| formula | symmetry | system | functional | remark | result | experiment |
|---|---|---|---|---|---|---|
| WSTe | Cm | - | r²SCAN+rVV10 | - | unit-cell parameter a 5.800 Å; b lattice parameter 3.348 Å; lattice parameter c 13.58 Å; crystallographic density D$_{x}$ 8.744 g/cc; average nearest-neighbor distance ⟨d$_{NN}$⟩ 2.523 Å; average bond length from S to its 3 closest atoms 2.431 Å | - |
| SnLu$_{4}$N$_{2}$S | P$\bar{6}$m2 | - | vdW-DF2 | - | computed band-gap energy 0.0 eV | - |
| GaCuTeS | Cc | - | LDA | - | enthalpy of formation -0.5 eV/atom | - |
| FeCo2Sn4 | I4/mmm | - | PBEsol | - | lowest zone-center optical phonon frequency (negative if imaginary) -39.92 cm^-1 | - |
| InCd$_{2}$CuSe$_{4}$ | Cm | under biaxial strain of +1% in the (010) plane | r2SCAN | without LO-TO splitting | top zone-centre optical mode 202 cm^-1 | - |
| AlWO$_{4}$ | Cmmm | -4.5% uniaxial strain parallel to [001] | PET-OMat-S (machine-learned potential) | doubtful: it relaxed to a cell whose proportions differ from the given one's by over 8% | mean atomic volume 10 Å^3/atom | unstrained AlWO4 (C2/m): volume = 9.78 Å³/atom (diffraction) |
| AlB$_{2}$P$_{2}$Sb | P3m1 | constrained to the GaB$_{2}$P$_{2}$Sb lattice | HSE06 | - | lowest zone-center optical phonon frequency (negative if imaginary) 101.4 cm^-1 | - |
| beta-ZrSi | - | - | r2SCAN | - | electronic density of states near the Fermi level (within about 0.2 eV) 0.266 states/eV per atom; mean carrier speed at the Fermi energy 5.119 10⁵ m/s; Voigt–Reuss–Hill shear modulus 96.57 GPa; Hill Young's modulus E$_{H}$ 238.3 GPa; ν$_{VRH}$ 0.234; longitudinal sound speed in the polycrystalline material 7.030 km/s | - |
| Au$_{2}$MgSiSSe$_{3}$ | Cm | - | r2SCAN | - | mean distance d$_{avg}$ of the 4 nearest atoms from the Au site 2.661 Å | - |
| VZrB$_{4}$ | Immm | - | LDA | - | electronic density of states near the Fermi level (within about 0.2 eV) 0.391 states/eV per atom | - |
| MoZn$_{3}$O$_{6}$ | R3 | under biaxial strain of +1% in the (0001) plane | r2SCAN | - | static ε$_{r}$ 28 | - |
| Heusler AlNi$_{2}$Ta | - | under biaxial strain of -0.5% in the (001) plane | r2SCAN | - | lowest zone-center optical phonon frequency (negative if imaginary) 126.2 cm^-1 | - |
| Ge$_{3}$Si$_{6}$C | R3m | - | r2SCAN | - | unit-cell parameter a 3.762 Å; lattice parameter c 46.24 Å; crystallographic density D$_{x}$ 3.503 g/cc; average nearest-neighbor distance ⟨d$_{NN}$⟩ 2.241 Å | - |
| HfSc$_{2}$SrO$_{6}$ | R3 | - | HSE06 | without LO-TO splitting | top zone-centre optical mode 685 cm^-1 | - |
| InAgZr | P6$_{3}$/mmc | - | SevenNet-l3i5 (machine-learned potential) | - | compression modulus 104 GPa | - |
| RhAuF$_{4}$ | Cmmm | - | HSE06+D3(BJ) | - | computed direct gap E$_{g}$,dir 1.806 eV | - |